DFT results

| compound | space group | case | functional | remark | volume [Å³/atom] | measured |
|---|---|---|---|---|---|---|
| cubic perovskite CsCaBr3 | - | - | CHGNet 0.3.0 (machine-learned potential) | - | 38.6 | - |
| GaAl3P3As | R3m | - | MACE-MPA-0 (machine-learned potential) | - | 21.4 | - |
| InFeF6 | P-1 | -0.5% strain applied along the [11-20] axis | HSE06 | - | 14.9 | - |
| NiAs-type AlP | - | under 2 GPa pressure | r2SCAN+rVV10 | - | 15.6 | - |
| Y2Sc2Se3S | Pm | -2% biaxial strain in the (001) plane | GGA-PBEsol | - | 20.3 | - |
| L1₂-ordered Pt3Ag | - | -1.6% strain applied along the [001] axis | rVV10 | - | 16.4 | unstrained Pt3Ag (Pm-3m): volume 14.83 Å³/atom (diffraction) |
| Zr2GeSiO8 | C2/m | - | rigid-ion Morse (force field) | - | 10.8 | - |
| CsBiN | C2/m | ε_biax = +2% in the (010) plane | HSE06 | doubtful: it relaxed to a cell whose proportions differ from the given one's by over 8% | 43.1 | - |
| Cs4Na2Li2TeSe3 | Fmm2 | under 3 GPa pressure | MS-PBEl | - | 30.6 | - |
| MgAg2SiSe4 | I-42m | +1.5% strain applied along the [001] axis | N12-SX | - | 25.3 | - |
| BaCaPt2O6 | Amm2 | - | r²SCAN | - | 12.6 | - |
| V3Mo2 | R-3m | under 3 GPa pressure | mBEEF | - | 13.8 | - |
| ZrPtSSe3 | P3m1 | - | r2SCAN+D3(BJ) | - | 22.9 | - |
| ZnGa2SiAs3P | Cm | - | MACE-MPA-0 (machine-learned potential) | - | 22.2 | - |
| K2AcLaS4 | P2/m | - | MACE-MPA-0 (machine-learned potential) | - | 30.6 | - |
| ZrAuIn2 | P4/mmm | - | HSE06 | - | 20.6 | - |